C6H11Cl3O2 (P21/c): theory against experiment

Volume: calculated: PET-MAD-S 1.6+D3(BJ) (machine-learned potential) 10.01 Å³/atom; rVV10 9.925 Å³/atom; LDA 9.082 Å³/atom; HSE06+D3 10.27 Å³/atom; r2SCAN+D4 10.07 Å³/atom; optPBE-vdW 10.32 Å³/atom; r2SCAN+D3(BJ) 9.966 Å³/atom | measured: 10.45 Å³/atom (223 K, diffraction); 11.32 Å³/atom (223 K, diffraction); 11.18 Å³/atom (203 K, diffraction); 10.42 Å³/atom (223 K, diffraction)